Calculated properties

Within PET-OMAD-S (machine-learned potential), Pb2CGe [R3m] (remark: without LO-TO splitting) is found to have a highest optical phonon frequency at Γ of 481 cm⁻¹.
Within DFT-r2SCAN, Ga2AlBSb4 [P-42m, No. 111] is found to have a cell length a of 5.943 Å, a lattice parameter c of 5.906 Å, a mass per unit volume of 5.288 g/cm3, an average distance from each atom to its closest neighbor of 2.470 Å and an avg. distance from Ga to its 4 NNs of 2.640 Å.
Within PET-OMat-S (machine-learned potential), BaCaBiBr [R-3m] is found to have a C44 of 16.07 GPa, a ν_VRH of 0.294, an aggregate compressional wave velocity VP of 2.939 km/s, an isotropic aggregate VS of 1.589 km/s and a Debye temperature (elastic) of 153.4 K.
Within PBEsol+DMFT, Ti2AlC [R-3m, No. 166] (-0.5% isotropic strain within the (11-20) plane) is found to have a maximum dynamically screened moment of a d shell in the paramagnetic state of 0.047 Bohr magnetons, a maximum equal-time d-shell moment of 1.552 Bohr magnetons and a m*/m_band of 1.098.
Within DFT-HSE06, TiIr7 [Fm-3m] (-1% biaxial strain in the (001) plane) is found to have a calculated energy gap of 0.00 eV.
Sr3AsClBr2 [P4/mmm, No. 123] was studied in DFT (LDA), where its electron effective mass m* equals 0.32 m₀.
rock-salt ZrN [Fm-3m] (+2.25% shear strain between [001] and [110]) was studied in optPBE-vdW, where its electronic DOS in a window of about ±0.2 eV centered on the Fermi energy equals 0.343 states/eV per atom, its ⟨vF⟩ equals 9.790 10⁵ m/s, its strain-induced change in total energy equals 1.869 meV per atom and its shear stress equals 2.342 GPa.
Within HSE06+D3(BJ), GeTe2 [P21/c] (at 1.5 GPa) is found to have a calculated energy gap of 0.00 eV. Experiment gives GeTe2 (amorphous) an optical gap of 0.85 eV (film, as-deposited, 100 nm thick, Tauc plot).
MnCr2S4 [P-1, No. 2] was studied in DFT-PBEsol, where its enthalpy of formation equals -0.71 eV per atom.
NiAs-type MgTe (biaxially strained by +1.5% in the (0001) plane, cell otherwise fixed) was studied in DFT-r2SCAN, where its wavenumber of the lowest-lying optical phonon at the Brillouin zone centre (negative if imaginary) equals 89.22 cm⁻¹, its relative permittivity εr (electronic contribution, averaged over directions) equals 7.598, its n∞ (orientational average) equals 2.756 and its signed birefringence (nε − nω) equals -0.001.
CdGa2O4 spinel was studied in DSH, where its calculated energy gap equals 4.53 eV. In experiments on it, the band gap is 3.5 eV (powder, diffuse reflectance).
Within r2SCAN+SOC, NaGaIn2I6 [R-3] is found to have an electron effective mass m* of 2.47 m₀.
Within MACE-MPA-0 (machine-learned potential), YZrN2 [P4/mmm, No. 123] (remark: without LO-TO splitting) is found to have a highest optical phonon frequency at Γ of 466 cm⁻¹.
Within DFT-PBEsol, Mg2YAg [F-43m, No. 216] is found to have an average volume per atom of 21.6 A^3/atom.
Gd2AsO2 [I4/mmm, No. 139] was studied in SevenNet-l3i5 (machine-learned potential), where its bulk modulus K equals 65 GPa.
Within DFT-r2SCAN, CsRbHgGeSe4 [I222, No. 23] is found to have an enthalpy of formation of -0.84 eV per atom.